Simulation summary

With DFT (PBEsol), we obtain for Al2 K1 Nb1 O6 (#146) an average volume per atom of 10.5 Å³ per atom. Calculations on In2SeBr6 (I4/m) with DFT-LDA yield an average volume per atom of 27.6 Å³ per atom. With DFT (PBEsol), we obtain for Cu1 Sb1 Te1 (#62) an average volume per atom of 27.7 Å³ per atom. Calculations on MgCu2GeTe4 (I-42m) (at 2 GPa) with optPBE-vdW yield an average volume per atom of 28.5 Å³ per atom. Calculations on Al1 As2 Ga1 (#160) with PET-OMat-S (machine-learned potential) yield an average volume per atom of 23.7 Å³ per atom. With r2SCAN+SOC, we obtain for Pb2 Se2 Sn1 Te1 (#164) (+4.5% (10-10) biaxial strain) an average volume per atom of 31.7 Å³ per atom. Calculations on Al4NPAs2 (Amm2) with r2SCAN meta-GGA yield an average volume per atom of 18.6 Å³ per atom. With DFT (PBEsol), we obtain for ZnCdAs4 (P2/m) an average volume per atom of 19.9 Å³ per atom. Calculations on Co2 Ge2 La1 (#139) with WC yield an average volume per atom of 16.7 Å³ per atom. Calculations on luzonite-type InGa3As4 with WC yield an average volume per atom of 24.0 Å³ per atom. Calculations on ScRhTe (F-43m) with optB86b-vdW yield an average volume per atom of 20.6 Å³ per atom. Calculations on HfNb2O7 (Pa-3) (at 2 GPa) with PET-MAD-S 1.6+D3(BJ) (machine-learned potential) yield an average volume per atom of 17.7 Å³ per atom. Calculations on Mg1 Nb2 Rh3 (#123) with r2SCAN+rVV10 yield an average volume per atom of 15.3 Å³ per atom. Calculations on Ga2BNP2 (Cm) with vdW-DF2 yield an average volume per atom of 15.4 Å³ per atom. Calculations on Gd1 O2 Sc1 (#166) (at 12 GPa) with SevenNet-0 (machine-learned potential) yield an average volume per atom of 15.8 Å³ per atom. With HSE06 hybrid DFT, we obtain for MgY3O (Pm-3m) an average volume per atom of 22.6 Å³ per atom. In the lab, C1 V1 (Fm-3m) shows a volume of 9.14 Å³/atom (diffraction). With PET-OMAD-S (machine-learned potential), we obtain for C1 V1 (#63) an average volume per atom of 8.2 Å³ per atom. With r2SCANh, we obtain for Bi1 F4 Fr2 H2 Na1 (#139) an average volume per atom of 19.8 Å³ per atom. Calculations on P1 Ru1 Se1 (#14) (+1.5% (001) biaxial strain) with r2SCAN meta-GGA yield an average volume per atom of 16.8 Å³ per atom. Calculations on MgCdHg4Te6 (P3m1) with DFT (PBEsol) yield an average volume per atom of 34.3 Å³ per atom. With DFT (PBEsol), we obtain for GaAl2BP4 (R3m) (+1.2% biaxial strain in the (0001) plane) an average volume per atom of 18.5 Å³ per atom. With r2SCAN meta-GGA, we obtain for As4 B3 In1 (#160) (at 10 GPa) an average volume per atom of 15.2 Å³ per atom. With HSE06 hybrid DFT, we obtain for O6 Ru1 Sr2 Ti1 (#87) (at 20 GPa) an average volume per atom of 10.9 Å³ per atom. Calculations on Cd2 Mg1 O3 S1 Zn1 (#6) (+1.6% [010] uniaxial strain) with r2SCAN+rVV10 yield an average volume per atom of 15.6 Å³ per atom.